First-principles data

## CrSi2 [P6422]
DFT-PBEsol results
remark: doubtful: it includes the strain energy of another functional's geometry
E_f: -0.5 eV atom⁻¹
expt.: formation enthalpy -100.5 kJ/mol, or -0.3472 eV/atom (hexagonal, 298 K)

## rock-salt GaP [Fm-3m]
DFT-PBE results
E_f: 0.0 eV atom⁻¹
expt.: GaP (F-43m): formation enthalpy -100 kJ/mol (298 K, thermochemical tables)